WC predicts that CuSnSb2 (I-42d) (external pressure of 3 GPa) has a computed band gap of 0.00 eV.

r2SCAN meta-GGA gives Si3Ge7 (I-4m2) a volume of 21.9 Å³/atom.

GGA-PBEsol gives RaMnTeO6 (P312) an elastic constant C33 of 127.3 GPa, an elastic constant C44 of 36.80 GPa, a largest spin moment on one atom of 2.675 μB, a magnetocrystalline anisotropy (positive for an easy axis) of -0.006 meV/atom, a magnetocrystalline anisotropy per volume (positive for an easy axis) of -0.063 MJ/m³ and an orbital moment of the most magnetic element of -0.025 μB.

PBEsol+SOC gives RuFe2ZnC (P4/mmm) a computed band gap of 0.00 eV.

GGA-PBEsol predicts that a sheet of NbSe2Cl2 (+2% uniaxial strain in its plane, at right angles to a shortest lattice vector, other dimensions held) has a mean electron effective mass of 1.73 m_e.

r2SCAN meta-GGA predicts that LaYFe2CSi2 (Cm) has a lattice constant a of 10.76 Å, a lattice constant b of 3.972 Å, a lattice constant c of 6.943 Å, a density of 5.845 g/cm³, a mean distance to the nearest neighbour of 2.169 Å and a β of the conventional cell of 128.7 °.

vdW-DF predicts that HfSn2SSe5 (P3m1) (-0.75% axial strain in the [1-100] direction) (remark: doubtful: the differences between the cells may be largely numerical noise or rounding) has a mean electron effective mass of 0.41 m_e.

rev-vdW-DF2 predicts that MoReS4 (P-6m2) has a reflectance at 589 nm of 37.22 %, a refractive index at 589 nm of 3.957, an extinction coefficient at 589 nm of 0.799, a refractive index at 193 nm of 1.632 and an extinction coefficient at 193 nm of 2.330.

PBEsol+DMFT gives TiCo (Pm-3m) (-3.6% uniaxial strain along [111], other dimensions held) a largest lasting moment of a d shell in the paramagnet of 0.362 μB, a largest instantaneous moment of a d shell of 1.625 μB and a mass enhancement of the quasiparticles of 1.508.

HSE06 hybrid DFT gives Mg2Sn2HgTe5 (Cm) a computed band gap of 0.00 eV.

MACE-MPA-0 (machine-learned potential) gives YOs3B2 (P6/mmm) an elastic constant C44 of 115.6 GPa, a Poisson's ratio (Hill average) of 0.334, a longitudinal speed of sound in a polycrystal of 4.940 km/s, a transverse speed of sound in a polycrystal of 2.467 km/s and an elastic Debye temperature of 346.4 K.

r²SCAN+D3(BJ)+SOC predicts that TaTi4W5 (P4/mmm) has a density of states within about 0.2 eV of the Fermi level of 1.440 states/eV per atom.

TASK gives orthorhombic KNbO3 (remark: doubtful) a hole mass (harmonic mean over directions) of 1.691 m_e.

GGA-PBEsol predicts that BaSrCaRuO6 (F-43m) (remark: not the ground state) has a density of states within about 0.2 eV of the Fermi level of 0.482 states/eV per atom, a spin polarisation near the Fermi level of 74.20 % and a largest spin moment on one atom of 1.166 μB.

DFT-LDA predicts that AlCoNiCu (Pmmm) (remark: doubtful: it relaxed to a cell whose proportions differ from the given one's by over 8%) has a formation energy of -0.31 eV/atom.

r²SCAN+SOC gives La3AuN3 (P4/mmm) (+1.5% axial strain in the [100] direction) a density of states within about 0.2 eV of the Fermi level of 0.252 states/eV per atom, an energy relative to the unstrained cell of 2.022 meV/atom and a uniaxial stress, positive in tension of 2.335 GPa.

r2SCAN meta-GGA predicts that Y4CoPtPd (P2/m) has a mean distance from the Pt site to its 11 nearest neighbours of 3.100 Å.

r²SCAN+D3(BJ) predicts that C4H9Cl2F3O3PSeSb (P21/c) (on the lattice of C4H9Cl2F3O3PSSb) (remark: doubtful: two programs disagree under rVV10) has a hole mass (harmonic mean over directions) of 3.134 m_e.

r2SCAN meta-GGA predicts that MoAu5 (P-62m) (biaxially strained by +2% in the (0001) plane) has a strain normal to the (0001) plane of -1.917 %.

PBEsol+SOC predicts that CoCuSn (I4mm) (external pressure of 8 GPa) has a density of states within about 0.2 eV of the Fermi level of 0.575 states/eV per atom, a largest spin moment on one atom of 0.677 μB and a largest orbital moment on one atom, in size of 0.069 μB.

SevenNet-0 (machine-learned potential) predicts that InGa4Al2As7 (R3m) has a lowest optical phonon at the zone centre (negative if imaginary) of 26.62 cm⁻¹.

r2SCAN meta-GGA gives Nb2Co8NiGa (P3m1) a density of states within about 0.4 eV of the Fermi level of 1.020 states/eV per atom, a spin polarisation near the Fermi level of -39.66 % and a largest spin moment on one atom of 1.918 μB.

r²SCAN+D3(BJ) predicts that C8H7BrO2 (P-1) (external pressure of 8 GPa) has a volume of 8.0 Å³/atom. Experiment gives C8H7BrO2 (P-1) at ambient pressure a volume of 10.70 Å³/atom (173 K, diffraction).

PET-MAD-S 1.6 (machine-learned potential) gives CsLiHgF6 (P-31m) a transverse speed of sound in a polycrystal of 1.121 km/s and an elastic Debye temperature of 142.8 K.

r2SCAN meta-GGA predicts that orthorhombic La2CuO4 ([001]–[100] shear strain: +1.5%) has a mean distance to the nearest neighbour of 2.147 Å, a shortest distance from Cu to its first shell of neighbours of 1.897 Å and a longest distance from Cu to its first shell of neighbours of 1.924 Å.

GGA-PBEsol predicts that Sb2CuCS2 (P3m1) has a formation energy of 0.37 eV/atom.

GGA-PBEsol predicts that Li10SiP2Se12 (P42mc) (-0.5% axial strain in the [100] direction) has a mean electron effective mass of 0.43 m_e.

SOGGA gives NiSeTe (P213) (external pressure of 7.5 GPa) a volume of 17.3 Å³/atom.

GGA-PBEsol gives Ga5AlAs4Sb2 (P3m1) (biaxially strained by -2.4% in the (0001) plane) an energy relative to the unstrained cell of 13.69 meV/atom and a mean in-plane stress, positive in tension of -3.740 GPa.

BEEF-vdW gives Fe2Rh5Ni (I4/mmm) a net magnetic moment of 0.00 μB/atom.

r2SCAN meta-GGA predicts that Al2TeO6 (P-31m) (biaxially strained by +1.5% in the (11-20) plane) has a hole mass (harmonic mean over directions) of 0.959 m_e, an energy relative to the unstrained cell of 6.160 meV/atom and a mean in-plane stress, positive in tension of 7.321 GPa.

r2SCAN meta-GGA gives Nb8Sn3AuC4 (Imm2) (external pressure of 3 GPa) a density of states within about 0.4 eV of the Fermi level of 0.478 states/eV per atom.